Li₃BiS₃ [R3c], fixed Li₃BiSe₃ cell by PBE0 → theoretical smallest direct gap 4.220 eV
cubic perovskite CsCdF₃ by GLLB-SC → theoretical smallest direct gap 7.430 eV
ordered Sc₀.₂Ga₀.₄Al₀.₄N [R3m] by SCAN → theoretical smallest direct gap 2.982 eV
NbW₂ReSe₈ [Pmm2], fixed NbW₂ReS₈ cell by HSEsol → theoretical smallest direct gap 1.370 eV
ordered Hf₀.₂₅Zr₀.₇₅O₂ [Pmmm], P = 9 GPa by optB86b-vdW → theoretical smallest direct gap 3.477 eV
InNbO4 [P-4m2], at 6 GPa by PBE → theoretical smallest direct gap 2.448 eV
Sr₂ScNbO₆ [P4/mmm] by LDA → theoretical smallest direct gap 0.830 eV
Cu₂O [Pn-3m] by r2SCAN → theoretical smallest direct gap 0.706 eV [experiment: band gap 2.17 eV (cuprite)]
HfGe₂SiO₈ [Cmm2] by HSE06 → theoretical smallest direct gap 4.161 eV
PbGe₂SiO₈ [P3m1] by HSE06 → theoretical smallest direct gap 3.022 eV
ordered Mg₀.₅Zn₀.₅O [Cm], biaxial ε∥ = +0.75%, (001) plane by HSE06@PBE → theoretical smallest direct gap 3.675 eV [experiment: Mg0.5Zn0.5O (alloy, P63mc): band gap 4.5 eV (film)]
Zn₃InScO₆ [R3m] by mBJ → theoretical smallest direct gap 3.013 eV
ordered MgSe₀.₇₅S₀.₂₅ [Pm-3m] by GW (G0W0 from PBE) → theoretical smallest direct gap 2.974 eV
Zn₃SeTe₂ [I-4m2] by GW (G0W0 from PBE) → theoretical smallest direct gap 1.937 eV
ordered GaSe₀.₂₅S₀.₇₅ [P3m1], biaxial ε∥ = +0.8%, (0001) plane by HSE06@PBE → theoretical smallest direct gap 1.949 eV
TiF₂Cl₂ [Cmmm], biaxial ε∥ = -1%, (010) plane by PBE0 → theoretical smallest direct gap 3.338 eV